First-principles data

According to r²SCAN+rVV10, GeSc$_{2}$S$_{4}$ in R3m has an electron band mass of 0.75 m₀.
According to HSE, SrNi$_{2}$Al$_{9}$ in P6/mmm has a heat of formation of -0.40 eV per atom.
According to rVV10, NOF in P2$_{1}$2$_{1}$2$_{1}$ (1.5 GPa) has a volume of 12.0 Å³ per atom.
At the r²SCAN level, HfTa$_{2}$CN$_{2}$ in I4mm shows a density of states within about 0.2 eV of the Fermi energy of 0.257 states/eV per atom, a Drude plasma energy ħω_p averaged over directions of 7.690 eV, an ω$_{p}$ (basal plane) of 9.312 eV, a Drude ħω_p (c-axis component) of 1.995 eV, a ρ$_{0λ}$ averaged over transport directions of 8.400 10⁻¹⁶ Ω m² and a (ρλ)_ab of 5.768 10⁻¹⁶ Ω m².
According to r²SCAN+D4, Ca$_{2}$HgZnTe$_{4}$ in R3m has a volume of 37.1 Å³ per atom.
According to PET-MAD-S 1.6 (machine-learned potential), Ga2Al2PBi3 in P3m1 has an isotropic shear modulus μ (Hill approximation) of 27.25 GPa, a Hill-averaged Young's modulus of 69.07 GPa, a single-crystal elastic constant C11 of 86.84 GPa, a single-crystal elastic constant C12 of 34.47 GPa, a single-crystal elastic constant C13 of 24.49 GPa and a single-crystal elastic constant C33 of 105.0 GPa.
According to r²SCAN, wurtzite BP in P6$_{3}$mc (-0.8% strain applied along the [11$\bar{2}$0] axis) has a lowest optical phonon frequency at Γ (imaginary shown as negative) of 224.8 cm-1.
According to BLYP, RuPdP in F$\bar{4}$3m has a density of states within about 0.2 eV of the Fermi energy of 0.499 states/eV per atom, a mean magnitude of the group velocity on the Fermi surface of 5.871 10⁵ m/s, an isotropic shear modulus μ (Hill approximation) of 55.91 GPa, a Hill-averaged Young's modulus of 150.5 GPa, a single-crystal elastic constant C11 of 319.1 GPa and a single-crystal elastic constant C12 of 85.10 GPa.
According to HSE, TiW$_{5}$Al$_{2}$C$_{4}$ in P3m1 has a calculated E$_{g}$ of 0.00 eV.
At the DFT-LDA level, InAl$_{2}$As$_{3}$ in Imm2 shows a harmonic mean of the directional hole effective masses of 0.173 m₀.
At the OFR2 level, Y$_{2}$CuPt in Fm$\bar{3}$m shows a heat of formation of -0.75 eV per atom.
According to HSE, InPS2Se2 in P1 has a calculated E$_{g}$ of 3.00 eV.
At the HSE level, HfTeF2 in R3m shows a lowest optical phonon frequency at Γ (imaginary shown as negative) of 126.5 cm-1.
According to DFT-LDA, TaNi$_{6}$Ga in P$\bar{6}$m2 (remark: doubtful: it includes the strain energy of another functional's geometry) has a heat of formation of -0.33 eV per atom.
At the GGA-PBEsol level, NbC in Pm$\bar{3}$m shows a density of states within about 0.2 eV of the Fermi energy of 1.036 states/eV per atom.
According to GGA-PBEsol, ZrTaNb2N4 in Pmm2 has a volume of 10.7 Å³ per atom.
According to HSE, Ga$_{3}$AlPAs$_{3}$ in Amm2 (-0.75% (001) biaxial strain) has a volume of 22.1 Å³ per atom.
At the HISS+SOC level, Cd$_{2}$Hg$_{2}$ZnS$_{5}$ in R3m shows a calculated E$_{g}$ of 1.60 eV.
At the GGA-PBEsol level, TaMoSi2 in Pmm2 shows a lowest optical phonon frequency at Γ (imaginary shown as negative) of 113.0 cm-1.
According to HSE12, In2AlSb3 in P3m1 (on the lattice of In2GaSb3) has a calculated E$_{g}$ (direct) of 1.133 eV.
When VIr (Cmmm) is measured, the volume is 13.67 Å³/atom (diffraction). At the HSE12s level, alpha-VIr shows a volume of 13.3 Å³ per atom.
According to rev-vdW-DF2, GaPSiSe in P3m1 has a harmonic mean of the directional hole effective masses of 0.278 m₀, an isotropic shear modulus μ (Hill approximation) of 22.00 GPa, a Hill-averaged Young's modulus of 54.53 GPa, a single-crystal elastic constant C11 of 127.8 GPa and a single-crystal elastic constant C12 of 28.11 GPa.
At the GGA-PBEsol level, LiAgIn$_{2}$Se$_{4}$ in I$\bar{4}$ shows a bulk modulus B$_{0}$ of 41 GPa.
At the r²SCAN level, Ca$_{2}$Al$_{2}$In in Immm (fixed Ca$_{2}$Zn$_{2}$In cell) shows an electron-phonon mass enhancement parameter λ of 0.525 and an electronic mean free path ℓ at 300 K of 5.795 nm.
At the GGA-PBEsol level, Zr$_{3}$TiO$_{8}$ in P$\bar{4}$3m (+1.6% (001) biaxial strain) shows a lowest optical phonon frequency at Γ (imaginary shown as negative) of 121.8 cm-1, a one-third of the trace of the high-frequency dielectric tensor of 5.849, an orientationally averaged refractive index in the long-wavelength limit of 2.418 and an optical birefringence (extraordinary minus ordinary) of 0.001.
According to GGA-PBEsol, CuBiOTe in P4/nmm (-1.5% strain applied along the [100] axis) (remark: without LO-TO splitting) has a highest phonon wavenumber at q = 0 (without LO–TO splitting) of 387 cm-1.
At the WC level, beta-TiCu$_{3}$ (-1% strain applied along the [010] axis) shows a density of states within about 0.2 eV of the Fermi energy of 0.665 states/eV per atom.
At the MACE-MPA-0 (machine-learned potential) level, TaCu in Cmcm shows a heat of formation of 0.08 eV per atom.
According to r²SCAN+D3(BJ), Ag$_{3}$VS$_{2}$Se$_{2}$ in Cmm2 has a calculated E$_{g}$ of 0.80 eV.
At the PBEsol+U level, Cs2MgSnCl6 in Fm-3m shows a calculated E$_{g}$ of 2.96 eV.
According to DFT-LDA, Sn$_{3}$Si$_{5}$ in Cm (remark: doubtful: the gap is so narrow that the bands may be crossed or inverted) has a calculated E$_{g}$ of 0.08 eV.
According to MACE-MPA-0 (machine-learned potential), Cu$_{5}$AgO$_{2}$ in Cm (remark: doubtful: the cell and its end members may not have kept one structure) has an excess enthalpy over a mechanical mixture of P$\bar{3}$1m Ag$_{3}$O and P$\bar{3}$1m Cu$_{3}$O of 7.725 meV per atom.